Computed values

## calcium fluorochloride (CaClF) (Pnma)
PBE results
V/N: 25.6 Å³/atom
experimental value: CaClF (P4/nmm): volume 17.23 Å³/atom (diffraction)

## Ag5AsO4 (I-4)
r2SCAN results
V/N: 15.3 Å³/atom

## AuCl₂Li (P6₃/mmc)
r2SCAN+D4 results
ρ_calc: 5.45 g/cm³
energy above the convex hull of competing phases: 24 meV per atom

## Fe₂LaSi₂ (I4/mmm)
r2SCAN results
shear modulus G: 63 GPa